DFT results

When Cu2ZnTiSe4 (space group I-42m, tetragonal) is calculated with SCAN, the electron effective mass is 1.17 m_e.
We ran GFN1-xTB (tight binding) on a two-dimensional structure of WMoS4 (uniaxial strain of -1.5% parallel to the shortest primitive vector) and found that its electron effective mass is 0.51 m_e.
When Si2CN4 (space group Aea2) (-1% biaxial strain in the (001) plane) is calculated with GFN1-xTB (tight binding), the electron effective mass is 1.71 m_e.
When trigonal Se (space group P3121) is calculated with GLLB-SC, the electron effective mass is 0.23 m_e.
We ran DFT (PBE) on Pb3ZnSe4 (space group R-3m) (remark: doubtful: the gap is so narrow that the bands may be inverted) and found that its electron effective mass is 0.20 m_e.
When Si5GeN8 (space group Cc, monoclinic) is calculated with r2SCAN meta-GGA, the electron effective mass is 0.50 m_e.
We ran r2SCAN meta-GGA on ThHf2O6 (space group C2/m, monoclinic) (remark: doubtful) and found that its electron effective mass is 2.33 m_e.
When corundum-type gallium oxide (+3% (0001) biaxial strain, out-of-plane dimension fixed) is calculated with optB88-vdW, the electron effective mass is 0.19 m_e. In experiments on Ga2O3 (alpha (corundum, rhombohedral), R-3c), the electron mass is 0.297 m_e (film, in the basal plane, infrared ellipsometry).
We ran DFT-LDA on cubic CaTiO3 (space group Pm-3m) and found that its electron effective mass is 0.52 m_e.
We ran DFT (PBEsol) on Li2MnO2F (space group Cc, monoclinic) (biaxial ε∥ = -2%, (001) plane) (remark: doubtful: the gap is so narrow that the bands may be inverted) and found that its electron effective mass is 0.58 m_e.
We ran r2SCAN meta-GGA on Rb2NiF6 (rubidium hexafluoronickelate(IV)) (space group Fm-3m, cubic) (biaxial ε∥ = +3%, (001) plane) (remark: doubtful) and found that its electron effective mass is 3.63 m_e.
We ran DFT (PBEsol) on NaLiCl2 (space group Amm2, orthorhombic) and found that its electron effective mass is 0.44 m_e.
We ran DFT (PBEsol) on Sr2ZrHfO6 (space group Amm2, orthorhombic) and found that its electron effective mass is 0.66 m_e.
We ran DFT (PBE) on TaNbO5 (space group Cm, monoclinic) (-2.25% (001) biaxial strain, out-of-plane dimension fixed) and found that its electron effective mass is 0.79 m_e.
When TiSiO4 (titanium orthosilicate) (space group P-6m2, hexagonal) is calculated with DFT-LDA (remark: doubtful), the electron effective mass is 5.83 m_e.
We ran r2SCAN meta-GGA on delafossite AuAlO2 (space group R-3m, rhombohedral) and found that its electron effective mass is 0.54 m_e.